DFT results

Crystal, Space group, System, Functional, Remark, Result, measured
Ni2CuIn4, I4/mmm, -, DFT (r2SCAN), -, bulk resistivity at room temperature 11.3 micro-ohm cm, -
RbICl, Cm, -, DFT-PBEsol, -, enthalpy of formation -1.34 eV atom⁻¹, -
Mn2GeSe4, I-42m, -, DFT-PBEsol, -, mean atomic volume 23.9 Å³/atom, Mn2GeSe4 (Pnma): volume = 23.35 Å³/atom (diffraction)
PtCu3, Pm-3m, -, hybrid DFT (HSE06), doubtful: it includes the strain energy of another functional's geometry, enthalpy of formation -0.19 eV atom⁻¹, "formation enthalpy = -43.2 kJ/mol, or -0.112 eV per atom"
EuAg4Sb2, R-3m, -, MACE-MPA-0 (machine-learned potential), -, mean atomic volume 23.3 Å³/atom, "volume = 22.72 Å³/atom (295 K, diffraction)"
ScInGa2N4, P2/m, +1% uniaxial strain along [001], DFT (r2SCAN), -, E_strain 0.956 meV per atom; tension-positive uniaxial stress 2.958 GPa, -
Mg2SnPbS2Se2, Cm, -1% uniaxial strain along [001], hybrid DFT (HSE06), -, calculated minimum vertical band gap 1.976 eV, -
SrAgO2, P4/mmm, -, DFT (LDA), doubtful: it includes the strain energy of another functional's geometry, enthalpy of formation -1.77 eV atom⁻¹, -
Nb2VAu9, P-3m1, -, DFT (LDA), -, magnetic moment per atom 0.58 μB per atom, -
HfV3, Fm-3m, -, DFT-PBEsol, -, enthalpy of formation 0.18 eV atom⁻¹, -
RbYSeTe, R3m, -, hybrid DFT (HSE06), -, calculated minimum vertical band gap 3.068 eV; m_h* (harmonic average over directions) 0.406 m0, -
Ir2Hg5, C2/m, on the lattice of Ir2Ag5, HISS, -, calculated band gap 0.00 eV, -